First-principles data

Crystal	Space group	Theory	Result	experiment
RbMn3CrO8	R-3m	hybrid DFT (HSE06)	calculated minimum direct band gap 2.99 eV	-
Sr2Bi2Te5	P-3m1	hybrid DFT (HSE06)	calculated minimum direct band gap 1.08 eV	-
La2Y4O9	C2/m	DFT (r2SCAN)	calculated minimum direct band gap 4.11 eV	-
zinc aluminum telluride	Fd-3m	HSE06+D3	calculated minimum direct band gap 1.41 eV; density ρ 5.73 g/cm³; energy relative to competing phases 25 meV/atom	ZnAl2Te4 (defect chalcopyrite (uncertain), I-4): density 4.95 g/cm³
cerium(III) oxychloride	P4/nmm	r2SCAN+rVV10	calculated minimum direct band gap 0.39 eV	band gap 3.05 eV (optical)
Mg3TiH8	Pm-3m	hybrid DFT (HSE06)	calculated minimum direct band gap 0.14 eV	-
indium tribromide	P63/mmc	HSE06+D3	calculated minimum direct band gap 3.07 eV; density ρ 4.32 g/cm³; energy relative to competing phases 173 meV/atom	InBr3 (C2/m): density 4.75 g/cm³
NaLa(O2)2	I-42d	hybrid DFT (HSE06)	calculated minimum direct band gap 5.42 eV	-
AgPbSF	P4bm	hybrid DFT (HSE06)	calculated minimum direct band gap 2.59 eV	-
Sr3Ni2O6	R-3c	hybrid DFT (HSE06)	calculated minimum direct band gap 3.03 eV; density ρ 5.68 g/cm³	-
elpasolite cesium sodium lanthanum chloride	Fm-3m	hybrid DFT (HSE06)	calculated minimum direct band gap 6.56 eV; density ρ 3.11 g/cm³; energy relative to competing phases 9 meV/atom	Cs2NaLaCl6 (elpasolite, Fm-3m): density 3.26 g/cm³ (single crystal, Ce-doped)
ZrSe2S	P21/m	hybrid DFT (HSE06)	calculated minimum direct band gap 1.39 eV	-